First-principles data

Within MS-PBEl, ZrNbSi2 (space group P21/m) is found to have a theoretical electronic band gap of 0.00 eV.

YGaO2S (space group P4mm) was studied in HSE06, where its theoretical electronic band gap equals 3.29 eV.

Experiment gives unstrained LaAlO3 (R-3c) a band gap of 5.6 eV (single crystal, optical measurement). Within r2SCAN, rhombohedral LaAlO3 (space group R-3c) ([11-20] axis strained uniaxially by -1%) is found to have a theoretical electronic band gap of 4.00 eV.

LiSrCuF6 (space group P312) was studied in HSE06, where its theoretical electronic band gap equals 4.18 eV.

HfPd (space group P21/m) was studied in HSE06, where its theoretical electronic band gap equals 0.00 eV.

Within HSE06, YPd2Ge2 (space group I4/mmm) (-0.5% uniaxial strain along [100]) is found to have a theoretical electronic band gap of 0.00 eV.

Within HSE06, Fe2GaB2 (space group Cmmm) is found to have a theoretical electronic band gap of 0.00 eV.

CdPbSnS3 (space group Pmn21) was studied in HSE06, where its theoretical electronic band gap equals 1.32 eV.

ordered W0.5Mo0.5Te0.5Se1.5 (space group Pm) was studied in HSE06, where its theoretical electronic band gap equals 1.35 eV.

Experimentally, unstrained BaHgSe2 (Pmc21) has a band gap of 1.56 eV (optical diffuse reflectance spectroscopy). Within r²SCAN+D3(BJ)+SOC, BaHgSe2 (space group Amm2) ([100] axis strained uniaxially by +1%) is found to have a theoretical electronic band gap of 1.45 eV.

ordered Hf0.5Zr0.5Ta0.5Nb0.5Ge (space group C2/c) was studied in HSE06, where its theoretical electronic band gap equals 0.00 eV.

Measurements on CrSi2 (P6222) find a band gap of 0.3 eV (300 K). CrSi2 (space group Fddd) was studied in r²SCAN+rVV10 (remark: doubtful: the gap is so narrow that the bands may be crossed or inverted), where its theoretical electronic band gap equals 0.13 eV.